First-principles data

HSE06@PBE run on ordered AlSe0.5S0.5 [P-6m2] finished: calculated bandgap energy = 2.0 eV
DFT-HSE06 run on monoclinic zirconium(IV) oxide [P21/c] finished: calculated bandgap energy = 5.2 eV [lab value: band gap 5.3 eV]